Computed values

r2SCAN with HSE06 band edges predicts that a La-on-Nd substitution in monoclinic NdSO5H (P21/c, monoclinic) (growth conditions giving the lowest defect formation energy) (remark: further charges may be stable) has a formation energy (EF = Eg/2) of 0.00 eV.
r2SCAN+rVV10 with HSE06 band edges predicts that Sb on Te's site in InSiTe3 (C2/m) (site 8j at 0.24 0.17 0.74, in the growth that favours it most) has a formation energy at the VBM for charge state +1 of 0.73 eV, a formation energy at the VBM for charge state 0 of 1.08 eV and a formation energy at the VBM for charge state -1 of 1.51 eV.
HSE06 gives monoclinic magnesium nickel bromide Mg2NiBr6 (C2/m, monoclinic) a calculated single-layer band gap of 3.68 eV.
r2SCAN+rVV10 gives the (11-1) facet of monoclinic CdCu2GeTe2Se2 (C2, monoclinic) (CuTe-terminated, with CuSe beneath) a workfunction of 5.3 eV.
r2SCAN predicts that the (111) facet of cubic scandium zirconium nitride ScZr3N (Pm-3m, cubic) (N-terminated, with ScZr3 beneath) has a workfunction of 4.2 eV.
r2SCAN predicts that CaGeN2 (I-42d) has a volume per atom of 13 Å³/atom.
r2SCAN+rVV10 with HSE06 band edges gives interstitial P in Sr2CaP2 (Ibam) (in the growth that favours it most) (remark: further charges may be stable) a formation energy (EF = Eg/2) of 1.77 eV.
r2SCAN+rVV10 with HSE06 band edges predicts that antisite Te on the Ga sublattice in tetragonal Ga2GeTe (I-42d, tetragonal) (growth conditions giving the lowest defect formation energy) has a formation energy at the VBM for charge state +2 of 2.59 eV, a formation energy at the VBM for charge state +1 of 2.29 eV, a formation energy at the VBM for charge state 0 of 2.46 eV and a formation energy at the VBM for charge state -1 of 3.01 eV.
HSE06 gives the (001) surface of HfTi2Ni4Sb4 (I-42m) (ending in half a plane of Ni over HfSb2, from the bulk band edges) an electron affinity (EA) of 3.9 eV.
r2SCAN predicts that the (111) facet of cubic Ti-Ir-Al compound Ti6Ir7Al16 (Fm-3m, cubic) (terminated by 3 Al, with Al beneath) has a workfunction of 4.5 eV.
HSE06 predicts that Si on Al's site in Ag2AlBSe4 (I-4) has an ε(1−/1+) − Ev of 1.83 eV and an Ec − ε(1−/1+) of 0.54 eV.
When TaTe4 (P4cc) is measured, the volume is 28.89 Å³/atom (diffraction). r2SCAN+rVV10 gives tetragonal tantalum telluride TaTe4 (P4/ncc, tetragonal) a volume per atom of 30 Å³/atom.
r2SCAN+rVV10 gives the (0001) facet of hexagonal tungsten molybdenum sulfide WMoS4 (P-6m2, hexagonal) (S-terminated, with Mo beneath and, on the other side, S-terminated, with W beneath) a γ_avg of 0.20 J/m2, a cleavage energy per unit area of 24.6 meV/Å^2 and a half the trace of the mean surface stress tensor (tensile positive) of 0.0 N/m.
r2SCAN predicts that a neutral Hf vacancy in hexagonal hafnium sulfide Hf2S (P63/mmc, hexagonal) (Hf-rich regime) has a defect formation energy (no ionic relaxation) of 2.93 eV.
HSE06 predicts that Cl on Se's site in 2H-WSe2 (P63/mmc) has a zero-phonon line (ZPL) for hole capture at q = 0 of 1.23 eV, a Franck–Condon shift for hole capture at charge 0 of 0.19 eV, an average vibrational quantum for hole capture by a center of charge 0 of 20 meV, a lower bound to the Huang-Rhys S factor for hole capture at a centre in charge state 0 of 9.2, a classical NMP hole-capture barrier (initial charge state 0) of 1.48 eV and a photoluminescence peak energy for radiative recombination of a valence-band hole with the defect in charge state 0 of 1.05 eV.
r2SCAN+rVV10 with HSE06 band edges predicts that a Mg-on-Pr substitution in triclinic Pr3Rb3P4S16 (P-1, triclinic) (2i position, fractional coordinates 0.25, 0.47, 1.0) (remark: further charges may be stable) has an unpaired electron count excluding 4f shells at charge 0 of 1 and an unpaired electron count excluding 4f shells at charge -1 of 0.00.
r2SCAN with HSE06 band edges predicts that C on O's site in MgP2O6 (C2/c) (site 8f at 0.08 0.11 0.15) has a PL FWHM (300 K, hole capture, initial charge -1) of 0.82 eV.
r2SCAN gives a dilute Bi impurity in tetragonal dysprosium ruthenium silicide DyRu2Si2 (I4/mmm, tetragonal) (remark: it replaces Si) a ΔH_sol at saturation of 1.34 eV and a volume change ΔV of 12.5 Å³ per solute atom.
r2SCAN with HSE06 band edges predicts that B on O's site in Dy2O3 (Ia-3) (remark: further charges may be stable) has a no. of unpaired e⁻ (charge +3) of 0.00, a no. of unpaired e⁻ (charge +2) of 1, a no. of unpaired e⁻ (charge 0) of 1, a no. of unpaired e⁻ (charge -1) of 0.00, a no. of unpaired e⁻ (charge -2) of 1 and a no. of unpaired e⁻ (charge -3) of 0.00.
r2SCAN predicts that the (103) facet of tetragonal zirconium cobalt silicide ZrCo2Si2 (I4/mmm, tetragonal) (Co-terminated, with Si beneath) has a workfunction of 4.5 eV.
r2SCAN predicts that the (110) facet of cubic Si7C (P-43m, cubic) (terminated by half a plane of Si, with Si beneath) has a surface energy of 1.4 J/m2.
r2SCAN gives a chemically disordered alloy of Ca0.25Sr0.75SnO3 (Pnma, orthorhombic) an alloy formation energy relative to the end members of 8.0 meV/atom, a mixing enthalpy interaction parameter of 0.213 eV per shared site, a crystallographic density Dx of 6.17 g/cc and a (V − V_Vegard)/V_Vegard of 0.2 %.
r2SCAN with HSE06 band edges predicts that K on Ba's site in Ba2In2O5 (Ima2) (in the growth that favours it most) (remark: further charges may be stable) has a formation energy at the VBM for charge state 0 of 1.77 eV and a formation energy at the VBM for charge state -1 of 2.06 eV.
HSE06 gives an Al-on-Mg substitution next to an Al-on-Mg substitution in magnesium oxide MgO a total spin moment for q = +2 of 0 Bohr magnetons.